Calculated properties

Co-Mn-Ni compound CoMn₂Ni in P4/mmm, no. 123, cell parameters taken from CoPt₂Ni by HSE -> theoretical electronic band gap 0.00 eV
sodium lanthanum ruthenium hydride (NaLaRuH₆) in F4̄3m, no. 216 by DD-RSH-CAM+SOC -> theoretical electronic band gap 4.66 eV
barium copper phosphide (BaCu₂P₂) in P4/nmm, no. 129 by HISS -> theoretical electronic band gap 0.00 eV
Ba2TlInBr5Cl in P1 by HSE -> theoretical electronic band gap 4.27 eV
zirconium niobium silicide (ZrNbSi) in Ima2, no. 46 by GGA-PBEsol -> theoretical electronic band gap 0.00 eV
Al₇PAs₆ in R3m, no. 160, cell parameters taken from Ga₇PAs₆ by GGA-PBEsol -> theoretical electronic band gap 1.27 eV
Mg-Fe-Pt compound MgFePt₂ in P4/mmm, no. 123, +1% biaxial strain parallel to (001), zero out-of-plane strain by DFT-LDA -> theoretical electronic band gap 0.00 eV
Y-Co-Al compound YCoAl₂ in Cmcm, no. 63, uniaxial strain ε = +1.5% along [100] by HISS -> theoretical electronic band gap 0.00 eV
InGa2Sb3 in P63mc by r2SCAN0 -> theoretical electronic band gap 1.05 eV
Li-Pd-Al compound LiPdAl₂ in Fm3̄m, no. 225 by r²SCAN -> theoretical electronic band gap 0.00 eV
Sn₂Ge₃SiN₈ in R3m, no. 160, uniaxially strained by +1.5% along [0001], zero transverse strain by HSE -> theoretical electronic band gap 2.58 eV
bismuth indium sulfide (Bi₂In₂S) in R3̄m, no. 166 by HSE -> theoretical electronic band gap 0.00 eV
lithium tantalum oxide (Li₇TaO₆) in R3, no. 146, uniaxial strain ε = +1.2% along [0001] by HSE -> theoretical electronic band gap 6.09 eV
Ag₃SbTe₃ in R3c, no. 161 by GW (G0W0@r2SCAN) -> theoretical electronic band gap 1.00 eV
Ir3Ni2 in C2/m by r²SCAN -> theoretical electronic band gap 0.00 eV
Ti₄CdC₂P in P6̄m2, no. 187, cell parameters taken from Ti₄InC₂P by BLYP -> theoretical electronic band gap 0.00 eV
InAlPAs in R3m, no. 160 by DD-PBE0 -> theoretical electronic band gap 1.75 eV
Ta-Cu compound TaCu₂ in I4/mmm, no. 139 by vdW-DF-C09 -> theoretical electronic band gap 0.00 eV
barium gold arsenide (Ba₂AuAs) in R3̄m, no. 166 by GW (G0W0@r2SCAN) -> theoretical electronic band gap 1.10 eV
gallium aluminum arsenide (Ga₂AlAs₃) in C222₁, no. 20 by GW (G0W0@r2SCAN) -> theoretical electronic band gap 1.95 eV
Hf-Pd-Ag compound Hf₂Pd₃Ag in P4mm, no. 99 by HSEsol -> theoretical electronic band gap 0.00 eV
Ge₃Si₂ in R3̄m, no. 166, biaxial ε∥ = +3%, (0001) plane by CAM-B3LYP -> theoretical electronic band gap 3.03 eV; vs observed: Si0.4Ge0.6 (alloy, amorphous): optical gap 1.53 eV (film, hydrogenated (about 10 at.% H), E04 gap (absorption 10^4 cm-1), photothermal deflection spectroscopy)
CaGeTe₂ in R3̄m, no. 166 by HSE -> theoretical electronic band gap 2.09 eV
Ba-Ni-Li compound BaNi₃Li₂ in P6/mmm, no. 191 by AM05 -> theoretical electronic band gap 0.00 eV
OsB in P-6m2 by WC -> theoretical electronic band gap 0.00 eV
V-Nb-Pt compound VNb₂Pt in P4₂/mmc, no. 131 by HSE -> theoretical electronic band gap 0.00 eV
gallium aluminum nitride (GaAl₃N₄) in P3m1, no. 156, under an applied pressure of 5 GPa by HSE -> theoretical electronic band gap 4.92 eV; vs observed: Al0.75Ga0.25N (alloy, wurtzite, P63mc): band gap 5.25 eV (film, 300 K, deep-UV photoluminescence)
Hf2ZrN in Immm by HSE -> theoretical electronic band gap 0.00 eV
Ba2ZrSnO6 in P4/mmm by HSE -> theoretical electronic band gap 4.02 eV; vs observed: BaZr0.5Sn0.5O3 (alloy, Pm-3m): band gap 4.2 eV (UV-vis diffuse reflectance at room temperature)
NaZnAsO4 in I-4, +2% uniaxial strain along [100] by HSE -> theoretical electronic band gap 4.94 eV
CN in Pnnm, no. 58 by WC -> theoretical electronic band gap 3.95 eV
Nb-Ru-Ti compound NbRu₂Ti in Fm3̄m, no. 225 by vdW-DF-cx -> theoretical electronic band gap 0.00 eV